CoIr2Be (P4/mmm) | DFT-r2SCAN | magnetization M: 0.0 μB/atom
MgSnSb2 (I-42d, No. 122) | a photovoltaic cell's simulation (drift-diffusion, with HSE06's gap and AMSET on r2SCAN's bands) | power conversion efficiency under 520 nm laser illumination: 17.6 % | FF under 520 nm laser irradiation: 75 % | J_sc/P_in (520 nm laser): 416 mA/W | PV cell open circuit voltage under laser light (λ = 520 nm): 0.56 V
Sb2SiSe7 (P2_1, No. 4) | DFT-r2SCAN | atomic volume: 31 A^3/atom
NiTi2N3 (C2/m) | DFT-r2SCAN | D_calc: 5.07 g/cm3 | energy relative to the most stable decomposition products: 106 meV/atom | atomisation energy per atom: 5.95 eV atom⁻¹
NiSn2O5 (P6_3/mmc, No. 194) | r2SCAN+U+rVV10 | D_calc: 6.52 g/cm3 | energy relative to the most stable decomposition products: 305 meV/atom | total density of states (TDOS) at E_F: 0.06 per eV per atom
Sc3CrC4 (Immm, No. 71) | DFT-r2SCAN | maximum on-site magnetic moment: 2.26 Bohr magnetons | magnetic polarization J: 0.00 T | absolute spin polarisation at the Fermi level: 0.00 % | magnetic energy difference ΔE = E_other − E_FM (lowest-energy other order): -273 meV per magnetic atom
YFeSi2 (Cmcm, No. 63), (170) facet | DFT-r2SCAN | surface formation energy: 1.4 J/m^2
FeRhO3 (P6_3/mmc, No. 194) | r2SCAN+U | stabilisation energy of non-collinear magnetic order with respect to the lowest-energy collinear order: 17.7 meV per magnetic atom | energy gain of noncollinear order at fixed geometry: 22.7 meV per magnetic atom | noncoplanar stabilization energy relative to the most stable coplanar or collinear spin configuration: 0.0 meV per magnetic atom | energy gain ΔE of the lowest spin order identified, collinear or noncollinear, vs. the candidate's own order: 17.7 meV per magnetic atom | angle between the closest noncollinear magnetic moments: 120 deg | net magnetisation per magnetic atom with non-collinear spins allowed: 0.00 Bohr magnetons
Fe8Rh7Ag (Pm-3m) | DFT-r2SCAN | B_0: 199 GPa
Ti3Mn3GeSi2 (Pnma, No. 62) | r2SCAN+DMFT at 600 K with a fixed double counting | share of the density of states projected onto magnetic ions at the poorer gap edge in dynamical mean-field theory (0 if there is no gap or a wide band sets it): 0.00 %
MnTaN (P4/nmm, No. 129) | DFT-r2SCAN | B_0: 207 GPa
Zr2Mn5Sn3 (P3m1, No. 156) | DFT-r2SCAN | D_calc: 7.30 g/cm3 | energy relative to the most stable decomposition products: 119 meV/atom | atomisation energy per atom: 3.89 eV atom⁻¹ | total density of states (TDOS) at E_F: 0.59 per eV per atom
Bi2Zn2Mn3In4Te8 (P-3m1, No. 164) | r2SCAN+rVV10 | atomic volume: 33 A^3/atom
La2Re3O9 (Imma, No. 74), (121) facet | DFT-r2SCAN | surface formation energy: 1.1 J/m^2
Cr3Zn3C (Fd-3m, No. 227) | DFT-r2SCAN | maximum on-site magnetic moment: 2.31 Bohr magnetons | magnetic polarization J: 0.00 T | absolute spin polarisation at the Fermi level: 0.00 % | magnetic energy difference ΔE = E_other − E_FM (lowest-energy other order): -120 meV per magnetic atom
HfMnAs (Pnma) | DFT-r2SCAN | atomic volume: 16 A^3/atom
ordered Ta0.25Nb0.75N (P6_3/mmc, No. 194) | DFT-r2SCAN | D_calc: 10.06 g/cm3 | energy relative to the most stable decomposition products: 50 meV/atom | atomisation energy per atom: 7.10 eV atom⁻¹ | total density of states (TDOS) at E_F: 0.17 per eV per atom
MgAl2TiO6 (Pna21) | DFT-r2SCAN | atomic volume: 10 A^3/atom
BeAl2Sn2N4 (R-3m, No. 166) | r2SCAN+rVV10 | calculated direct band gap: 1.45 eV
InNb6Te3Se5 (P-6) | DFT-r2SCAN | B_0: 79 GPa
SrCuCoF7 (C2/c, No. 15), element: Cu | r2SCAN+U+V (U and V by linear response) | highest r2SCAN+U+V on-site magnetic moment: 3.13 Bohr magnetons
ZrGe (Cmcm, No. 63) | DFT-r2SCAN | D_calc: 7.25 g/cm3 | energy relative to the most stable decomposition products: 12 meV/atom | atomisation energy per atom: 5.65 eV atom⁻¹ | total density of states (TDOS) at E_F: 0.29 per eV per atom
LaTiVO6 (P-1, No. 2) | r2SCAN+rVV10 | atomic volume: 14 A^3/atom
Mg3Au2Al5 (P2_1/m, No. 11) | DFT-r2SCAN | D_calc: 5.44 g/cm3 | energy relative to the most stable decomposition products: 63 meV/atom | atomisation energy per atom: 3.26 eV atom⁻¹ | total density of states (TDOS) at E_F: 0.24 per eV per atom
Y2Mn3Al (R-3m, No. 166), (01-12) facet | DFT-r2SCAN | surface formation energy: 1.4 J/m^2
Ruddlesden-Popper Ba2ZrO4 (I4/mmm, No. 139) | r2SCANh | atomic volume: 17 A^3/atom; vs experimental value: volume 17.16 Å³/atom (diffraction)
Pd4Hg5Te (P-4m2, No. 115) | r2SCAN+rVV10 | calculated E_g: 0.0 eV
CuAlSnF7 (P4/nmm) | r2SCAN+rVV10 | D_calc: 3.63 g/cm3 | energy relative to the most stable decomposition products: 212 meV/atom | atomisation energy per atom: 4.45 eV atom⁻¹
Ga4Al2Te3S3 (Cm, No. 8) | r2SCAN+rVV10 | atomic volume: 27 A^3/atom
Ca3Pm3TlCSbN (P4mm, No. 99), (001) facet | DFT-r2SCAN | surface formation energy: 0.8 J/m^2
Cu3CdAs4 (I-42m, No. 121), compare: mixture | LDA against the same mixture relaxed again | LDA energy relative to the mixture of competing phases: 290 meV/atom
MgAl2SbAsSe4 (R3m, No. 160) | vdW-DF3-opt2 | D_calc: 4.27 g/cm3 | energy relative to the most stable decomposition products: 41 meV/atom